r2SCAN predicts that SrLa₃MgAlO₈ in Amm2 (remark: without LO-TO splitting) has a highest optical phonon frequency at Γ of 738 cm^-1. r2SCAN gives Y₂Si₃O₉ in P6₃/mcm (remark: without LO-TO splitting) a highest optical phonon frequency at Γ of 1082 cm^-1. r2SCAN gives ZnSb2O4 in P42/mbc (remark: without LO-TO splitting) a highest optical phonon frequency at Γ of 740 cm^-1. Experimentally, it has a highest zone-centre phonon of 676 cm⁻¹ (micro-Raman). r2SCAN gives Y₂O₂(O₂) in C2/m (remark: without LO-TO splitting) a highest optical phonon frequency at Γ of 885 cm^-1. r2SCAN+rVV10 gives GdBiTe₃ in R3m (remark: without LO-TO splitting) a highest optical phonon frequency at Γ of 152 cm^-1. r2SCAN gives double perovskite La₂ZnTiO₆ (remark: without LO-TO splitting) a highest optical phonon frequency at Γ of 700 cm^-1. r2SCAN predicts that Ho₃TaO₇ in C222₁ (remark: without LO-TO splitting) has a highest optical phonon frequency at Γ of 898 cm^-1.